{"formula": "Sb2STe2", "case": "neutral vacant antimony site (6-fold site) in a sheet, cell size N_atoms = 35", "xc": "DFT (PBE)", "remark": "doubtful", "vacuum work function [eV]": 5.6}
{"formula": "ZrSnS2Se2", "sg": "Pm", "case": "sheet, 1 layer", "xc": "DFT (r2SCAN)", "vacuum work function [eV]": 6.1}
{"formula": "WC-type VN(11-20)", "case": "slab thickness = 4.1 Å", "xc": "DFT (PBE)", "vacuum work function [eV]": 4.0, "observed": "VN (Fm-3m): work function 3.56 eV"}
{"formula": "YHg", "sg": "Pm-3m", "case": "(110) surface, 15.6 Å film", "xc": "DFT (r2SCAN)", "vacuum work function [eV]": 3.6}
{"formula": "CoAl(001)", "sg": "C2/m", "case": "slab thickness = 11.6 Å", "xc": "DFT (PBEsol)", "vacuum work function [eV]": 4.4}
{"formula": "TiVO4(100)", "sg": "I-4m2", "case": "slab thickness = 7.5 Å", "xc": "DFT (PBEsol)", "vacuum work function [eV]": 4.6}
{"formula": "ordered Hf0.5Ti0.5GeSi(110)", "sg": "F222", "case": "slab thickness = 10.9 Å", "xc": "DFT (PBEsol)", "vacuum work function [eV]": 4.0}
{"formula": "NbCo3", "sg": "P63/mmc", "case": "(10-10) surface, 9.0 Å film", "xc": "DFT (r2SCAN)", "vacuum work function [eV]": 4.2}
{"formula": "InSn(110)", "sg": "P4/mmm", "case": "slab thickness = 11.7 Å", "xc": "DFT (PBEsol)", "vacuum work function [eV]": 4.1}
{"formula": "ScAlAs2(11-20)", "sg": "R-3m", "case": "slab thickness = 5.7 Å", "xc": "DFT (PBE)", "vacuum work function [eV]": 4.1}
{"formula": "B1 ZrN(001)", "case": "slab thickness = 11.4 Å", "xc": "DFT (r2SCAN)", "vacuum work function [eV]": 2.2, "observed": "ZrN (Fm-3m): work function 3.9 eV"}
{"formula": "B20 MnSi", "sg": "P213", "case": "(001) surface, 8.9 Å film", "xc": "AM05", "vacuum work function [eV]": 4.1}
{"formula": "La2CCl", "sg": "R-3m", "case": "(11-20) surface, 3.8 Å film", "xc": "DFT (PBEsol)", "vacuum work function [eV]": 2.5}
{"formula": "VCl3", "case": "vanadium-site magnesium in a sheet, Mg doping level: 12.5%", "xc": "DFT (PBE)", "vacuum work function [eV]": 5.9}
{"formula": "L12 LuPd3(111)", "case": "slab thickness = 4.6 Å", "xc": "DFT (PBEsol)", "vacuum work function [eV]": 4.4}
{"formula": "PtPdSi2(010)", "sg": "Pmc2_1", "case": "slab thickness = 6.1 Å", "xc": "rev-vdW-DF2", "vacuum work function [eV]": 5.2}
{"formula": "B31 RhGe(100)", "case": "slab thickness = 11.3 Å", "xc": "DFT (PBEsol)", "vacuum work function [eV]": 4.7}
{"formula": "Cu(311)", "case": "slab thickness = 8.5 Å", "xc": "DFT (PBE)", "vacuum work function [eV]": 4.2, "observed": "work function 4.42 eV ((311) face)"}
{"formula": "MnP-type PtGe(100)", "sg": "Pnma", "case": "slab thickness = 5.7 Å", "xc": "DFT (PBE)", "vacuum work function [eV]": 4.9}
{"formula": "InAlN2", "sg": "R-3m", "case": "(11-20) surface, 4.6 Å film", "xc": "HSEsol", "vacuum work function [eV]": 4.5}
{"formula": "TiCoSi(010)", "sg": "Pnma", "case": "slab thickness = 5.5 Å", "xc": "DFT (LDA)", "vacuum work function [eV]": 4.6}
{"formula": "CoNiGe2Si2(11-20)", "sg": "R3m", "case": "slab thickness = 5.8 Å", "xc": "DFT (r2SCAN)", "vacuum work function [eV]": 4.9}
{"formula": "ZrSeTe", "sg": "P3m1", "case": "free-standing 2D crystal, 1-layer slab", "xc": "DFT (LDA)", "vacuum work function [eV]": 5.1}
{"formula": "LaIn3", "sg": "Pm-3m", "case": "(111) surface, 5.4 Å film", "xc": "revPBE", "vacuum work function [eV]": 3.3}